SG4 run on Sn2ZnMgP3Sb (P1) finished: mh* (harmonic average over directions) = 0.140 m_e, highest Γ-point phonon frequency of the simulation cell = 365.4 cm-1, mixing energy relative to Zn2Sn2P3Sb and Mg2Sn2P3Sb in the C2 structure = 7.348 meV per atom
DFT (r2SCAN) run on Nb2Ba2O7 (C2/m) finished: mh* (harmonic average over directions) = 2.762 m_e
MACE-MPA-0 (machine-learned potential) run on Rb2MgSiSe4 (I-42m) finished: enthalpy of formation = -1.0 eV per atom
SCAN run on SnCdPb2Se4 (R3m) (remark: doubtful) finished: effective mass of electrons = 0.15 m_e
DFT (PBEsol) run on PbGeSi6 (Amm2) finished: volume per atom = 22 Å^3/atom
PET-OMat-S (machine-learned potential) run on RhRu2LuB2 (Cmmm) finished: enthalpy of formation = -0.6 eV per atom
MACE-MPA-0 (machine-learned potential) run on Sr3SiO (Imma) finished: elastic-constant Debye temperature TD = 316.6 K
DFT (PBEsol) run on Au3KRb2As2 (R-3m), at 2 GPa finished: wavenumber of the lowest-lying optical phonon at the Brillouin zone centre (negative if imaginary) = 42.51 cm-1
DFT (PBEsol) run on MoVSi2 (Pmm2), constrained to the TiMoSi2 lattice finished: density of states N(E) averaged over approximately EF ± 0.2 eV = 0.751 states/eV per atom, average Fermi velocity = 4.075 10⁵ m/s, orientationally averaged unscreened plasma frequency = 5.477 eV, ⟨ρλ⟩ (orientational average) = 8.361 10⁻¹⁶ Ω m²
evGW0@PBEsol run on Al3GaN4 (P-43m) finished: calculated energy band gap = 5.0 eV; vs observed: Al0.75Ga0.25N (alloy, wurtzite, P63mc): band gap = 5.25 eV (film, 300 K, deep-UV photoluminescence)
SevenNet-l3i5 (machine-learned potential) run on BiLaCa2O6 (R-3) finished: bulk modulus B = 99 GPa
MN12-SX run on Mg2SrN2 (P-3m1), +0.75% uniaxial strain parallel to [1-100] finished: calculated energy band gap = 3.1 eV
DFT (PBEsol) run on V10ScZr (C2/m) finished: volume per atom = 14 Å^3/atom
TM run on Ti2Ta4C3 (P31m) finished: density of states N(E) averaged over approximately EF ± 0.2 eV = 0.797 states/eV per atom
DFT (LDA) run on SnSrP (P4/nmm) (remark: doubtful: it includes the strain energy of another functional's geometry) finished: enthalpy of formation = -0.8 eV per atom
PBEsol+DMFT run on Ni2PtPd (P4/mmm) finished: highest long-lived on-site d-electron moment in the paramagnetic (PM) phase = 0.440 μ_B, largest instantaneous d-electron local moment = 1.065 μ_B, QP mass enhancement = 1.977
CAM-B3LYP run on hexagonal diamond Si (P63/mmc), -1.5% biaxial strain in the (0001) plane finished: calculated energy band gap = 3.8 eV; vs observed: unstrained Si (4-layer polytype, P63/mmc): band gap = 1.2 eV (optical transmission)
MS2 run on Pt2TaAl (Pmm2), constrained to the MgTaPt2 lattice finished: density of states N(E) averaged over approximately EF ± 0.2 eV = 0.462 states/eV per atom, average Fermi velocity = 4.550 10⁵ m/s
SOGGA run on Al6GaSb3As4 (C2/m) finished: enthalpy of formation = -0.1 eV per atom
RS-DDH run on Ba2Sr2P2O (I4/mmm), +2% biaxial strain in the (001) plane finished: calculated energy band gap = 1.5 eV
hybrid DFT (HSE06) run on ZnMgO2 (Pmmn), (100) in-plane biaxial strain of -0.75% finished: calculated energy band gap = 4.3 eV; vs observed: Mg0.5Zn0.5O (alloy): band gap = 4.5 eV (film)
vdW-DF2 run on RuRbF6 (R-3m) finished: net spin moment = 0.4 μB per atom
MN15-L run on Sc2AsSe (P63/mmc) finished: density of states N(E) averaged over approximately EF ± 0.2 eV = 0.456 states/eV per atom
PET-MAD-S 1.6 (machine-learned potential) run on Sr2Rb2AsSb (P4mm) finished: bulk modulus B = 18 GPa
hybrid DFT (HSE06) run on GdNaSe2 (R-3m), (0001) plane strained biaxially by -2.4%, remaining dimensions unchanged finished: net spin moment = 1.8 μB per atom
vdW-DF-C09 run on AlIrHfMg (F-43m) finished: volume per atom = 16 Å^3/atom
hybrid DFT (HSE06) run on chalcopyrite InAgTe2 finished: calculated energy band gap = 1.0 eV; vs observed: band gap = 0.95 eV (300 K, thermal gap)
hybrid DFT (HSE06) run on ReLi3O4 (I-42m) finished: volume per atom = 11 Å^3/atom
HSE12 run on AlAgS2 (P3m1), (11-20) in-plane biaxial strain of -0.8% finished: calculated energy band gap = 3.2 eV; vs observed: unstrained AlAgS2 (I-42d): band gap = 3.19 eV (single crystal, 300 K, thermoreflectance)
DFT (r2SCAN) run on BaLuIn2 (P4/mmm) finished: enthalpy of formation = -0.5 eV per atom
DFT (r2SCAN) run on AlIn2N2Sb (P3m1) finished: enthalpy of formation = -0.2 eV per atom
r2SCAN+D3(BJ) run on Mg3Zn2Se5 (I-4m2) finished: calculated Eg (direct) = 2.619 eV